{"formula": "ordered Zr0.5Ti0.5O2", "sg": "R-3m, #166", "case": "under an applied pressure of 3 GPa", "xc": "DFT-PBEsol", "cell length a [Å]": 3.501, "cell length c [Å]": 16.73, "volumetric mass density [g/cm^3]": 5.699, "avg. NN distance rNN [Å]": 2.079, "distance from zirconium to the closest atom in its first coordination shell [Å]": 2.158, "d_max from Zr to its first coordination shell [Å]": 2.178, "observed": "Zr0.5Ti0.5O2 (orthorhombic, Pbcn) at ambient pressure: density = 5.15 g/cm³ (theoretical density from unit cell)"}
{"formula": "Cs2Se", "sg": "P63/mmc", "xc": "DFT-PBEsol", "cell length a [Å]": 5.928, "cell length c [Å]": 7.800, "volumetric mass density [g/cm^3]": 4.824, "avg. NN distance rNN [Å]": 3.582, "observed": "Cs2Se (phase not stated): density = 4.39 g/cm³ (pycnometric)"}
{"formula": "RbCo9Au5 intermetallic", "sg": "P63/mmc, #194", "xc": "DFT-PBE", "cell length a [Å]": 7.325, "cell length c [Å]": 11.28}
{"formula": "Si2COS", "sg": "Cc, #9", "case": "-2.4% [010] uniaxial strain", "xc": "DFT-PBEsol", "cell length a [Å]": 9.359, "b-axis lattice constant [Å]": 6.027, "cell length c [Å]": 5.453, "volumetric mass density [g/cm^3]": 2.514, "avg. NN distance rNN [Å]": 1.783, "distance from oxygen to the closest atom in its first coordination shell [Å]": 1.642}
{"formula": "ordered PbS0.875Se0.125", "sg": "Fmm2, #42", "xc": "rev-vdW-DF2", "cell length a [Å]": 8.326, "b-axis lattice constant [Å]": 8.620, "cell length c [Å]": 23.49, "volumetric mass density [g/cm^3]": 7.726, "avg. NN distance rNN [Å]": 2.721}
{"formula": "hafnium niobium titanium oxide HfNbTi2O8", "sg": "Pmmm, #47", "case": "(100) plane strained biaxially by +1%", "xc": "DFT-PBE", "cell length a [Å]": 3.054, "b-axis lattice constant [Å]": 6.745, "cell length c [Å]": 6.845, "volumetric mass density [g/cm^3]": 5.831, "avg. NN distance rNN [Å]": 2.022, "distance from hafnium to the closest atom in its first coordination shell [Å]": 2.054}
{"formula": "aluminum indium nitride Al5InN6", "sg": "P-3m1, #164", "xc": "DFT (LDA)", "cell length a [Å]": 2.902, "cell length c [Å]": 14.35, "volumetric mass density [g/cm^3]": 5.294, "avg. NN distance rNN [Å]": 2.039, "distance from nitrogen to the closest atom in its first coordination shell [Å]": 2.004, "d_max from N to its first coordination shell [Å]": 2.228}
{"formula": "full-Heusler Co2MnGa", "xc": "DFT-PBEsol", "cell length a [Å]": 5.633, "volumetric mass density [g/cm^3]": 9.011, "avg. NN distance rNN [Å]": 2.439, "observed": "a = 5.767 Å"}
{"formula": "titanium niobium nitride Ti4NbN5", "sg": "R-3m, #166", "case": "+1.5% [0001] uniaxial strain", "xc": "DFT (LDA)", "cell length a [Å]": 2.960, "cell length c [Å]": 37.23, "volumetric mass density [g/cm^3]": 6.250, "avg. NN distance rNN [Å]": 2.101, "distance from titanium to the closest atom in its first coordination shell [Å]": 2.084, "d_max from Ti to its first coordination shell [Å]": 2.099}
{"formula": "GaSbSeTe2", "sg": "Imm2, #44", "case": "+1% [001] uniaxial strain", "xc": "DFT-PBEsol", "cell length a [Å]": 4.107, "b-axis lattice constant [Å]": 5.989, "cell length c [Å]": 21.64, "volumetric mass density [g/cm^3]": 6.559, "avg. NN distance rNN [Å]": 2.891, "distance from gallium to the closest atom in its first coordination shell [Å]": 2.803}
{"formula": "1T-HfSe2", "sg": "P-3m1", "case": "+1% biaxial strain in the (0001) plane", "xc": "PBE+D3(BJ)", "cell length a [Å]": 3.753, "cell length c [Å]": 6.042, "volumetric mass density [g/cm^3]": 7.580, "avg. NN distance rNN [Å]": 2.677, "distance from selenium to the closest atom in its first coordination shell [Å]": 2.677, "d_max from Se to its first coordination shell [Å]": 2.677, "observed": "unstrained HfSe2 (1T, P-3m1): a = 3.74, c = 6.14 Å; unstrained HfSe2 (P-3m1): density = 7.46 g/cm³"}
{"formula": "Ge2CO2", "sg": "I-4m2, #119", "xc": "PBE+D3(BJ)", "cell length a [Å]": 3.131, "cell length c [Å]": 12.40, "volumetric mass density [g/cm^3]": 5.169, "avg. NN distance rNN [Å]": 1.846, "distance from oxygen to the closest atom in its first coordination shell [Å]": 1.823, "d_max from O to its first coordination shell [Å]": 1.823}